Calculated properties

ordered Ge₂.₅Si₁.₅C₃ [Cm], +1% (001) biaxial strain | PET-OMat-S (machine-learned potential) | mean atomic volume 13.2 A^3/atom
B₂OTi₃ [C2/m] | SevenNet-0 (machine-learned potential) | mean atomic volume 11.0 A^3/atom
CoMo₂Rh [P4/mmm] | DFT-LDA | mean atomic volume 13.1 A^3/atom
As₆Ga₄In₃P [Cm] | SevenNet-l3i5+D3(BJ) (machine-learned potential) | mean atomic volume 24.8 A^3/atom
BaPd₂Si [Pmmn] | MACE-MPA-0 (machine-learned potential) | mean atomic volume 23.5 A^3/atom
O₇Sc₂Sr₃ [I4/mmm] | DFT (PBEsol) | mean atomic volume 14.3 A^3/atom
KO₆PbTa₂ [Fm3̄m], under uniaxial strain of +2% in the [110] direction | DFT (PBEsol) | mean atomic volume 13.0 A^3/atom
Mo₂Se₈VW [Imm2] | rev-vdW-DF2 | mean atomic volume 20.3 A^3/atom
TeZn [P6₄22], -2.4% (112̄0) biaxial strain | r2SCAN meta-GGA | mean atomic volume 25.1 A^3/atom [lab value: unstrained TeZn (F-43m): volume = 28.08 Å³/atom (diffraction)]
B19 WIr [Pmma] | r2SCAN meta-GGA | mean atomic volume 14.9 A^3/atom [lab value: volume = 14.78 Å³/atom (diffraction)]
BaGeLi₂SSe₂Te [Cm] | HSE06 hybrid DFT | mean atomic volume 26.6 A^3/atom
B2 CuZr, under uniaxial strain of +3% in the [111] direction | WC | mean atomic volume 16.9 A^3/atom
Cu₂LuO₂ScSe₂ [P4mm], under uniaxial strain of -1.5% in the [110] direction | r2SCAN meta-GGA | mean atomic volume 15.3 A^3/atom
AlCo₆Ga₅ [Cmmm] | MACE-MPA-0 (machine-learned potential) | mean atomic volume 11.9 A^3/atom
ordered In₀.₅Al₁.₅NAs [Cmm2] | BEEF-vdW | mean atomic volume 17.4 A^3/atom
As₃B₂Ga₂Sb [P3m1], +1% (101̄0) biaxial strain | PET-MAD-S 1.6 (machine-learned potential) | mean atomic volume 19.5 A^3/atom
GeSe2 [I-42d], -1% biaxial strain in the (110) plane | HSE06 hybrid DFT | mean atomic volume 28.4 A^3/atom
AlB₂Mn₂ MAB phase, +2.4% (001) biaxial strain | r2SCAN meta-GGA | mean atomic volume 9.3 A^3/atom [lab value: unstrained AlB2Mn2 (Cmmm): volume = 9.35 Å³/atom (diffraction)]
O₉Pb₃SnTiZr [Cm], -1.5% (010) biaxial strain | PET-OMAD-S (machine-learned potential) | mean atomic volume 13.3 A^3/atom
AsAuSb [P2₁3], pressurized to 4 GPa | N12 | mean atomic volume 21.3 A^3/atom
Nb3MoRu2 [P4/mmm], +0.75% uniaxial strain along [001] | revTPSS | mean atomic volume 15.9 A^3/atom
Co₃FeMnNi₂Pd [C2/m] | PET-OMat-S (machine-learned potential) | mean atomic volume 11.8 A^3/atom
Ge₃H₃O₆Sc [R3m], pressurized to 3 GPa | PET-OMAD-S (machine-learned potential) | mean atomic volume 12.2 A^3/atom
YNi2Ga [P63/mmc], -4.5% biaxial strain in the (0001) plane | PET-OMat-S (machine-learned potential) | mean atomic volume 15.7 A^3/atom
O [I4/mmm] | DFT-LDA | mean atomic volume 9.7 A^3/atom
CoGeNi [P6₃/mmc] | SevenNet-l3i5 (machine-learned potential) | mean atomic volume 11.7 A^3/atom
As₂In₃P [Imm2] | SevenNet-l3i5 (machine-learned potential) | mean atomic volume 28.6 A^3/atom
CdPb₃SnTe₅ [R3m], +1.6% (0001) biaxial strain | PET-OMAD-S (machine-learned potential) | mean atomic volume 31.9 A^3/atom
AlGd₃O [P4̄m2], pressurized to 3 GPa | SevenNet-0 (machine-learned potential) | mean atomic volume 21.4 A^3/atom
hexachlorobenzene (C₆Cl₆) | r²SCAN+D4 | mean atomic volume 19.0 A^3/atom
Ag₈V [I4/mmm], ferromagnetic | BEEF-vdW | mean atomic volume 18.5 A^3/atom
HfNbCS [P3m1] | DFT (PBEsol) | mean atomic volume 13.9 A^3/atom